First-principles data

When tetragonal InB3P2Sb2 in P-4m2, no. 115 is calculated with DFT-r2SCAN, the volume per atom is 18.1 Å^3/atom. When rhombohedral radium palladium bromide RaPdBr6 in R-3m, no. 166 is calculated with DFT-PBEsol, the volume per atom is 29.8 Å^3/atom. When Ba4SrTe5 in R-3m (+1.2% uniaxial strain along [0001]) is calculated with DFT-r2SCAN, the strain-induced change in total energy is 0.658 meV/atom and the uniaxial normal stress (compression negative) is 0.417 GPa. When trigonal rhodium silver antimonide Rh3Ag2Sb in P-3m1, no. 164 ((0001) plane strained biaxially by -2.4%) is calculated with optB86b-vdW, the calculated E_gap is 0.00 eV. When trigonal YSc3C2S2 in P3m1, no. 156 is calculated with DFT-HSE06 (remark: doubtful), the calculated E_gap is 0.42 eV. We ran DFT-r2SCAN on hexagonal BeZn2OTe2 in P6_3mc, no. 186 and found that its crystallographic density Dx is 5.418 g/cc, its mean nearest-neighbour (NN) spacing is 2.161 angstrom, its unit-cell edge length a is 3.978 angstrom, its c-axis lattice parameter is 18.38 angstrom and its average O-site bond length (first coordination sphere) is 1.524 angstrom. We ran AM05 on monoclinic HfSiGe2O8 in C2/m, no. 12 and found that its electron band mass is 0.34 mₑ. When orthorhombic Ti-Cu-Zn-Sn compound TiCuZnSn in Pmmm, no. 47 is calculated with DFT-PBEsol, the volume per atom is 15.6 Å^3/atom. When rhombohedral ordered Mg0.2Cd0.2Zn0.6S in R3m, no. 160 is calculated with DSH, the calculated E_gap is 3.44 eV. When orthorhombic Mo-Rh-Al compound Mo3RhAl4 in Cmmm, no. 65 is calculated with DFT-PBEsol, the calculated E_gap is 0.00 eV. We ran DFT-HSE06 on tetragonal Ag-Cu compound AgCu5 in P4/mmm, no. 123 (+1.5% [110] uniaxial strain) and found that its volume per atom is 13.0 Å^3/atom. We ran DFT-r2SCAN on rhombohedral titanium vanadium molybdenum oxide TiVMo2O6 in R3, no. 146 ((0001)-plane biaxial strain: +3.6%, cell clamped out of plane) and found that its calculated E_gap is 0.00 eV. We ran OFR2 on tetragonal W-Cr compound W5Cr in P4/mmm, no. 123 (in the unit cell of V5Cr) and found that its DOS near EF (about ±0.2 eV) is 0.487 states/eV per atom. We ran DFT-HSE06 on tetragonal ordered Cs0.5K1.5Te in P-4m2, no. 115 and found that its calculated direct band gap is 2.783 eV. When TiO2(B) in C2/m is calculated with PET-OMat-S (machine-learned potential), the volume per atom is 12.2 Å^3/atom. Measurements on TiO2 (P42/mnm) find a volume of 10.40 Å³/atom (diffraction). When monoclinic VSi2I6 in C2/m, no. 12 is calculated with rVV10, the calculated E_gap is 0.84 eV.